DFT results

In2SeS (space group R3m), sheet, 4 layers by LDA (remark: doubtful) -> ionization energy 5.71 eV
monoclinic ordered Sn₀.₁₂₅Si₀.₈₇₅C (space group Pm, monoclinic) by PBE+D3 -> computed largest gap near EF 1.600 eV, computed electronic gap between occupied and empty levels 1.600 eV
monoclinic ordered MoSe₁.₄Te₀.₆ (space group Cm, monoclinic), isolated sheet, 1 monolayer by HSE06@PBE (remark: doubtful) -> ionization energy 5.45 eV
monoclinic CN₃Ti₄(010) slab (space group C2/m, monoclinic), slab thickness = 7.5 Å by LDA -> E_surf 3.56 J m⁻²
trigonal tin silicide (SnSi₅) (space group P-3m1, trigonal), boron-on-silicon substitution (BSi) (site 4 of 5), 1 of 30 replaced by LDA -> N(E) within ~0.4 eV of EF 0.077 states/eV per atom
tetragonal GeO₄Ti(001) slab (space group P-42₁m, tetragonal), slab thickness = 5.9 Å by PBE -> ionization energy 7.72 eV
rhombohedral cadmium dichloride (space group R-3m, rhombohedral) by r²SCAN+D3(BJ) -> computed band gap Eg 4.11 eV; vs experimental value: band gap 6.4 eV (single crystal, near-normal-incidence reflectance)
trigonal ordered HfSe₀.₅Te₁.₅ (space group P3m1, trigonal), bismuth-on-tellurium substitution (BiTe) (site 3 of 3), 1 of 12 replaced by PBE -> N(E) within ~0.4 eV of EF 0.468 states/eV per atom
hexagonal zirconium palladium silicide (Zr₃Pd₄Si₂) (space group P-62m, hexagonal) by PBEsol -> ρ_calc 8.414 g/cm^3, average distance from each atom to its closest neighbor 2.561 Å, unit-cell parameter a 6.756 Å, lattice parameter c 3.772 Å, mean separation ⟨d⟩ between palladium and its 9 closest neighbors 2.762 Å
orthorhombic titanium(IV) oxide(001) slab (space group Pnma, orthorhombic), slab thickness = 18.1 Å by PBE -> E_vac − E_CBM 3.90 eV; vs experimental value: TiO2 (rutile, P42/mnm): electron affinity 3.9 eV (approximate)
rhombohedral ordered Mg₀.₅Zn₀.₅S(11-20) slab (space group R3m, rhombohedral), slab thickness = 5.8 Å by PBEsol -> computed Eg (direct) 2.791 eV
rhombohedral ordered HfNCl₀.₅Br₀.₅ (space group R3m, rhombohedral) by MACE-MPA-0+D3(BJ) (machine-learned potential) -> C44 11.96 GPa, isotropic Poisson ratio (VRH) 0.299
monoclinic Ge₂O₆Sn(001) slab (space group C2/c, monoclinic), slab thickness = 5.3 Å by HSE06 -> computed band gap Eg 2.67 eV
cubic MgCuSn intermetallic (space group F-43m, cubic), aluminum-on-magnesium substitution (AlMg), 1 of 8 replaced by AM05 -> N(E) within ~0.4 eV of EF 0.314 states/eV per atom
TiNbC2 (space group R-3m), (11-20) surface, 7.7 Å film by rSCAN (remark: doubtful: it includes the strain energy of another functional's geometry) -> E_surf 3.57 J m⁻²
hexagonal C₂SiTi₄Zn (space group P-6m2, hexagonal), neutral titanium vacancy (VTi) (site 1 of 2), supercell of 32 atoms by PBE -> N(E) within ~0.4 eV of EF 0.578 states/eV per atom
monoclinic AlBGaN₆Sc₃ (space group Cm, monoclinic) by WC -> effective mass of electrons 0.65 mₑ
rhombohedral CMgNi₃ (space group R-3m, rhombohedral), nitrogen-on-carbon substitution (NC), 1 of 7 replaced by r2SCAN (remark: doubtful) -> N(E) within ~0.4 eV of EF 0.635 states/eV per atom
orthorhombic niobium tungsten silicide (NbWSi₄) (space group Cmmm, orthorhombic) by PBEsol -> N(E) within ~0.4 eV of EF 0.272 states/eV per atom
orthorhombic Ir₇Pt intermetallic (space group Cmmm, orthorhombic), gallium-on-platinum substitution (GaPt), 1 of 4 replaced by r2SCAN -> unit-cell parameter a 5.459 Å, unit-cell parameter b 7.714 Å, lattice parameter c 5.462 Å, mean dopant-site bond length (CN = 12) 2.718 Å, per-atom volume change ΔV/V0 -0.245 %
tetragonal Li₂Mg intermetallic (space group I4/mmm, tetragonal) by PBE -> ρ0λ along c 10.06 10⁻¹⁶ Ω m²
monoclinic ordered NiGe₀.₆₂₅Si₀.₃₇₅ (space group Pm, monoclinic) by PBEsol (remark: doubtful: it includes the strain energy of another functional's geometry) -> E_f -0.40 eV/atom
trigonal MgNb₂O₉PbSr₂ (space group P-3m1, trigonal) by MACE-MPA-0 (machine-learned potential) -> B0 131 GPa
cubic nickel zinc silicide (Ni₂Zn₃Si) (space group Fd-3m, cubic) by PBE (remark: doubtful) -> N(E) within ~0.4 eV of EF 0.317 states/eV per atom